First-principles data

Calculations on WNaO₃ in Im-3 with r²SCAN yield a r2SCAN electron-phonon resistivity at 300 K in the lowest-resistivity direction of 7.73 μΩ·cm, a resistivity anisotropy ρ_max/ρ_min (r2SCAN) of 1, a phonon contribution to the resistivity at 77 K (Ziman formula, r2SCAN meta-GGA) of 0.49 μΩ·cm, a r2SCAN relative temperature coefficient of the electron-phonon resistivity, d(ln ρ)/dT, at 300 K of 0.516 % per K, a Drude relaxation time at 300 K (r2SCAN) of 22.2 fs and a plasma energy ħω_p (r2SCAN) of 5.34 eV.

Calculations on Ni₂LuGe₂ in I4/mmm with r²SCAN yield a current spin polarization (I_maj − I_min)/(I_maj + I_min) of 0.0 %, a smallest principal plasma frequency of 4.53 eV, a largest plasma energy ħω_p along any direction of 5.99 eV, a resistivity scaling figure of merit ρ0 × λ of 10.7 10⁻¹⁶ Ω m², a ρλ along the best axis of 8.6 10⁻¹⁶ Ω m² and a (ρλ)_max (worst axis) of 12.2 10⁻¹⁶ Ω m².

With GGA-PBEsol, we obtain for Co₂YGe₂ in I4/mmm an e-ph-limited resistivity at 300 K, minimised over current direction of 11.02 μΩ·cm, an electrical resistivity anisotropy ratio (max/min) of 2.13 and a resistivity of a square wire of width 8 nm at 300 K of 19.7 μΩ·cm.

Calculations on BeMoB in Cmcm with r²SCAN yield a V/N of 10.2 Å³/atom.

With r2SCAN+rVV10 with independent particles and HSE06's gap, where absorption reaches 1 per μm, we obtain for defect chalcopyrite Ga₂ZnSe₄ in I-4 (gap: HSE06, wavelength: 2000, thickness: 500) a photon energy at which the absorption coefficient reaches 1 μm⁻¹ of 2.61 eV.

Calculations on BeHg₂BiF₇ in Pc with HSE06, of the electrons alone, at long wavelengths yield a birefringence of 0.288 and a RI of 1.657.

With r²SCAN, we obtain for SnGa₂ZnP₄ in Pm an average electron effective mass of 0.21 m0.

Calculations on Hg₂BaCs₂F₄ in C2/m with r2SCAN+rVV10 yield a V/N of 27.5 Å³/atom.

With r²SCAN, we obtain for PbLi₂GeS₄ in I-42m a total magnetic moment per atom of 0.00 μ_B/atom.

Calculations on CdZr₃C in Cmcm with r2SCAN+rVV10 yield an energy width of the hyperbolic regime of 0.00 eV, a CIELAB chroma of 10, a L* value of 73, an a* of 6, a b* value of 8 and a lowest principal plasma energy of 2.11 eV.

Calculations on Te3Cl2 in P21/c with HSE yield a calculated direct gap Eg^dir of 2.03 eV. Experiment gives it a band gap of 1.52 eV.

Calculations on Cd₃LiKO₄ in Cm with HSE yield a calculated bandgap energy of 2.05 eV.

With r2SCAN+rVV10, we obtain for Si₂O₃F₂ in P2₁3 a pressure derivative of the average refractive index (dn/dP) of 24.56 10⁻³ per GPa, a maximum stress-optic coefficient of 3.4 per TPa, a maximum acousto-optic figure of merit M2 for longitudinal waves of 5.63 10⁻¹⁵ s³/kg and a maximum Brillouin figure of merit n⁷p²/(ρv) of 116.5 10⁻⁹ m² s/kg.

Calculations on CdHgAsBr in Pmma with r2SCAN+D4 yield a minimum VB1–VB2 splitting over states near the VBM of 0.00 eV, a minimum eigenvalue of the hole effective-mass tensor of 0.19 m0, a largest principal effective mass of holes of 9.37 m0, a separation ΔE between the top valence band and the next lower band at the hole band edge of 0.17 eV, an averaged effective mass of the heavier carrier type (electron or hole) of 0.52 m0 and an electron–hole directional contrast of 6.5.

Calculations on CdHgMg in I4mm with r²SCAN yield a ΔEf of -0.11 eV atom⁻¹.

With r2SCAN+rVV10, we obtain for In₂Te₂Se in Cc a D_calc of 5.51 g/cm³, an energy above the lowest-energy combination of other phases of 7 meV per atom and a cohesive energy per atom of 3.09 eV atom⁻¹.

Calculations on CsCl-type HgLi with r²SCAN yield a flat-surface solar absorptance of 19 %, a LSPR quality factor −ε′/ε″ (λ = 555 nm) of 1.08, a reflectance at 555 nm of 73 %, a light transmittance τv of a layer of thickness 10 nm under daylight illumination of 24 %, a polarised reflectance contrast ΔR at 555 nm of 0 points and a ratio of the second-largest to the largest principal plasma energy of 1.

With r²SCAN, we obtain for Tl₃Sb in I4/mmm a ΔEf of -0.01 eV atom⁻¹.

With r2SCAN+rVV10, we obtain for KHgSn in P63/mmc a calculated bandgap energy of 0.00 eV.

Calculations on BiSb in I4mm with vdW-DF-cx yield a calculated bandgap energy of 0.00 eV.

Calculations on Ta5O11 in P-4m2 with r2SCAN+rVV10 yield a photon-energy span of the optically clear window above the lowest-lying plasmon mode of 1.61 eV, an energy width of the hyperbolic regime of 1.20 eV, a CIELAB chroma of 36, a L* value of 52, an a* of 24 and a b* value of 27.

Calculations on AgMo6S8 in R-3 with r2SCAN+rVV10 yield a largest plasma energy ħω_p along any direction of 1.96 eV and a ħω_p,max − ħω_p,min of 0.35 eV.

With HSE, we obtain for γ-AgI a calculated bandgap energy of 2.50 eV. Measurements on it find a band gap of 2.8 eV (zincblende).

With r2SCAN+rVV10, we obtain for CaTl₂O₂ in R-3m a largest principal effective mass of holes of 1.12 m0, a separation ΔE between the top valence band and the next lower band at the hole band edge of 1.23 eV, a minimum energy separation to the next conduction band for states near the CBM of 0.50 eV, a minimum VB1–VB2 splitting over states near the VBM of 0.88 eV, an energy of the lowest opposite-spin conduction state above the conduction band minimum of 0.00 eV and an energy separation between the VBM and the opposite-spin valence band edge of 0.00 eV.